DFT results

compound	space group	method	volume [Å³/atom]	measured
BaBiO2Cl	Cmcm	r2SCAN+rVV10	21.5	-
Li4ScTaN4	#10	r²SCAN	9.4	-
WSb2O6	#7	r2SCAN+rVV10	13.9	WSb2O6 (P-1): volume = 14.04 Å³/atom (295 K, diffraction)
Cs3TlBr4	#47	r2SCAN+rVV10	36.7	-
Ti2SnO5	#59	r²SCAN	12.8	-
Sr(HF)2(HF2)F	Cmce	r²SCAN	10.9	-
Li2PdBr6	#162	r2SCAN+rVV10	25.2	-
NaSbS2	Pc	HSE06	25.2	NaSbS2 (P-1): volume = 23.95 Å³/atom (diffraction)
tetragonal PdO	P42/mmc	HSE06	12.4	volume = 12.23 Å³/atom (diffraction)
SbOF	#62	r²SCAN	19.1	volume = 16.62 Å³/atom (diffraction)
ScHfGaGe3	#38	r²SCAN	17.9	-
Cu2AlBSe4	#82	HSE06	19.4	-
NaAu2As2	Cmcm	r²SCAN	25.1	-
Li2LaIn	#225	r²SCAN	22.7	-
KTl2GaF6	#225	r²SCAN	16.9	-
Sc2HfSe4	#139	PBEsol	21.4	-